Calculated properties

crystal; space group; case; theory; remark; result; experiment
CuAg8; No. 12; under biaxial strain of +4.5% in the (100) plane; GFN1-xTB (tight binding); -; "energy relative to the unstrained structure 24.67 meV/atom; direction-averaged in-plane stress σip (positive for tension) 3.916 GPa"; -
C2H4N2Se2; No. 14; -; r2SCAN+D3(BJ); -; computed band gap 1.91 eV; -
Zn5CoZr; No. 123; -; DFT-PBEsol; -; atomic volume 15.3 Å3/atom; -
RhTa4; No. 87; -; DFT-r2SCAN; -; "lattice parameter along the a axis 7.183 Å; lattice parameter c 3.321 Å; ρ_calc 16.02 g/cm³; mean NN distance 2.802 Å"; -
SnMg6O8; No. 225; under biaxial strain of +1.5% in the (001) plane; HSE06+BSE; -; BSE refractive index at 589 nm 1.845; -
Ir2FeHf3; No. 123; under biaxial strain of +1.2% in the (001) plane; DFT-PBEsol; -; "spin polarisation in the vicinity of the Fermi level 25.30 %; largest on-site spin moment 0.867 μ_B; energy relative to the unstrained structure 2.446 meV/atom; direction-averaged in-plane stress σip (positive for tension) 2.764 GPa"; -
Cs3RbOBr2; Immm; -; AM05; -; ΔHf -1.72 eV per atom; -
Ti2LaCsO6; No. 123; -; DFT-r2SCAN; -; "ρ_calc 6.091 g/cm³; mean NN distance 2.141 Å; lattice parameter along the a axis 4.003 Å; lattice parameter c 7.885 Å; average distance from the Ti site to its 6 nearest neighbors 2.001 Å"; -
1T-PtS2; P-3m1; +4.5% shear strain between [11-20] and [0001]; GFN1-xTB (tight binding); doubtful: it relaxed to a cell whose proportions differ from the given one's by over 8%; computed band gap 0.00 eV; unstrained PtS2 (P-3m1): band gap 0.95 eV (layer-type structure)
SiO2; No. 141; -; DD-PBE0; -; computed smallest direct gap 10.92 eV; SiO2 (P42/mnm): optical gap 8.75 eV (single crystal, 290 K, optical absorption threshold)
Ru3Hf5; No. 123; -; DFT (LDA); doubtful: it includes the strain energy of another functional's geometry; ΔHf -0.53 eV per atom; -
ReLi4Cs2O6; No. 164; -; DFT-HSE06; -; computed band gap 1.28 eV; -
AgAu; No. 11; -; DFT-HSE06; -; "DOS within ~0.2 eV of EF 0.240 states/eV per atom; mean carrier speed at the Fermi energy 12.79 10⁵ m/s"; -
Mn3Fe3Pd2Ni4; P2/m; -; DFT-PBEsol; -; "DOS within ~0.4 eV of EF 0.862 states/eV per atom; spin polarisation in the vicinity of the Fermi level -28.77 %; largest on-site spin moment 3.344 μ_B"; -
PdTi2Te4; C2/m; -; DFT-HSE06; -; computed band gap 0.00 eV; -
ScCsTe2O8; P-3m1; -; DFT-HSE06; -; computed smallest direct gap 4.843 eV; -
SbN2F5; No. 71; -; DFT (LDA); -; electron effective mass 1.72 mₑ; -
PSF3; Pmn21; -; SevenNet-0+D3(BJ) (machine-learned potential); "doubtful: it relaxed to a cell whose proportions differ from the given one's by over 8%; without LO-TO splitting"; highest Γ-point phonon frequency 891 cm⁻¹; -
Eu2O3; P-3m1; on the lattice of Lu2O3; PBEsol+SOC; -; "DOS within ~0.2 eV of EF 1.621 states/eV per atom; largest on-site spin moment 5.962 μ_B; max. abs. orbital moment on a single atom 0.965 μ_B"; -
Sn2Ca4S3O5; No. 6; under biaxial strain of -1% in the (001) plane; WC; doubtful; direction-averaged hole mass mh (harmonic mean) 0.749 mₑ; -
SnWTi2; No. 63; -; DFT-PBEsol; -; DOS within ~0.2 eV of EF 0.409 states/eV per atom; -
HgZn5O6; No. 12; -; MACE-MPA-0 (machine-learned potential); -; lowest zone-center optical phonon frequency (negative if imaginary) -56.10 cm⁻¹; -
antiperovskite SnBa3O; -; -; WC; -; atomic volume 31.6 Å3/atom; volume 32.34 Å³/atom (diffraction)
rhombohedral perovskite NiLaO3; -; -; PBEsol+DMFT; -; "max. long-lived d moment (PM state) 0.545 μ_B; largest equal-time local magnetic moment of any d shell 1.343 μ_B; quasiparticle mass renormalisation 2.648"; -
Pb5SrTe6; No. 12; biaxially strained by +3% in the (001) plane, cell otherwise fixed; GLLB-SC; -; computed band gap 2.00 eV; -
AgHg2AlS4; I-42m; -; DFT-r2SCAN; -; computed smallest direct gap 0.901 eV; -
GeSc2S2Te2; No. 44; -; DFT-r2SCAN; -; maximum distance from Sc to its first-shell neighbors 2.975 Å; -
PbSi6CGe6; Cm; -0.5% biaxial strain in the (001) plane; DFT-r2SCAN; -; computed band gap 0.00 eV; -
BP; P42/mnm; -; B3PW91; -; computed smallest direct gap 2.660 eV; BP (F-43m): smallest direct gap 4.25 eV (film, photo- and electroreflectance)
ScSiTe3; R-3; -; rev-vdW-DF2; -; electron effective mass 0.72 mₑ; -
ScZrFeGe2; C2/m; -; DFT-r2SCAN; -; atomic volume 16.8 Å3/atom; -
Pt3Ti2ZrSi3; No. 156; under biaxial strain of -2% in the (0001) plane; PET-OMat-S+D3(BJ) (machine-learned potential); -; "energy relative to the unstrained structure 13.52 meV/atom; direction-averaged in-plane stress σip (positive for tension) -6.337 GPa"; -